First-principles data

At the r2SCAN level, orthorhombic BiZr8 in Cmcm, orthorhombic shows a cell volume per atom of 23.5 Å³/atom. At the r2SCAN+rVV10 level, cubic BiLiRh2 in Fm-3m, cubic shows an E_f of -0.29 eV/atom. At the r2SCAN+rVV10 level, tetragonal BCaCo in P4/nmm, tetragonal shows a cell volume per atom of 16.9 Å³/atom. At the r2SCAN+D4 level, a trigonal CF2O3S2(20-21) slab in P3121, trigonal shows a surface energy γ of 0.14 J/m2. At the r2SCAN level, trigonal Al2SiTe in P-3m1, trigonal shows a magnetic moment of 0.00 μB per atom. According to AFQMC on cohesion (against r2SCAN), NaInO2 in R-3m has a change in cohesive energy on going from DFT to auxiliary-field QMC of 0.06 eV/atom. According to HSE06, cubic BO3RbSr in P213, cubic has a calculated minimum direct band gap of 4.72 eV and a calculated E_gap with SO coupling of 4.72 eV. According to HSE06, CuC6H10O4N2·2H2O in P21 has a calculated minimum direct band gap of 3.95 eV. At the r2SCAN level, GeSeS in P21/c shows a ρ of 3.69 g/cc, an energy above the lowest-energy combination of other phases of 8 meV atom⁻¹ and a crystal binding energy relative to isolated atoms of 3.46 eV/atom. Measurements on GeSeS (α) find a density of 4 g/cm³. At the r2SCAN level, trigonal Ba3IrNiO9Ru in P-3m1, trigonal shows a magnetic moment of 0.07 μB per atom. According to r2SCAN, orthorhombic NaO4ScZr in Pmc21, orthorhombic has a magnetic moment of 0.00 μB per atom. At the r2SCAN+rVV10 level, monoclinic B2C3Th3 in P2/m, monoclinic shows a cell volume per atom of 16.0 Å³/atom. According to r2SCAN, L12 CoNi3 has an E_f of 0.02 eV/atom. At the r2SCAN level, rhombohedral CaRh8Y3 in R3m, rhombohedral shows a cell volume per atom of 17.6 Å³/atom. At the r2SCAN+rVV10 level, a triclinic C7H2N2S2F3(100) slab in P-1, triclinic shows a surface energy γ of 0.14 J/m2. At the r2SCAN level, orthorhombic AsTeTi in Immm, orthorhombic shows a modulus of rigidity (G) of 69 GPa and a Young's modulus (Y) of 164 GPa. At the r2SCAN level, orthorhombic Al2Se4Sr in Fddd, orthorhombic shows a cell volume per atom of 27.0 Å³/atom. At the r2SCAN level, orthorhombic Ca2O4Pb in Pbam, orthorhombic shows a calculated energy gap of 1.96 eV. Measurements on it find a band gap of 2.94 eV (orthorhombic, powder). At the AFQMC on cohesion (with the RPA's size correction) level, HgPt3O6 in Cmmm shows an E_coh (AFQMC) of 4.04 eV/atom and a correlation fraction of the cohesive energy (E_coh^corr/E_coh) of 68 %. According to r2SCAN, cubic GaNiSn in F-43m, cubic has a magnetic moment of 0.00 μB per atom. According to r2SCAN, a hexagonal Co3Ni(10-10) slab in P63/mmc, hexagonal has a surface energy γ of 2.44 J/m2. At the r2SCANh level, cubic Ba3O12Ta4 in Im-3m, cubic shows a ρ of 8.39 g/cc and an energy above the lowest-energy combination of other phases of 38 meV atom⁻¹. According to HSE06, perovskite CaHfS3 has a calculated energy gap of 2.34 eV. At the r2SCAN level, hexagonal HfMn2 in P63/mmc, hexagonal shows an E_f of -0.19 eV/atom. In experiments on it, the formation enthalpy is -61 kJ/mol (give or take 0.021, by direct synthesis calorimetry).